DFT results

According to DFT (PBEsol), AlGa3N4 (P-43m) has an electron effective mass of 0.21 m0. According to r2SCAN meta-GGA, layered LiCoO₂ (R-3m) has a Hill-averaged shear modulus GH of 102.3 GPa, an aggregate Young's modulus Y (VRH) of 254.2 GPa, a c11 of 400.3 GPa, a c12 of 109.0 GPa and a c13 of 67.98 GPa. As measured, it has a shear modulus of 80 GPa (pulse-echo ultrasound) and a Young's modulus of 198 GPa (pulse-echo ultrasound).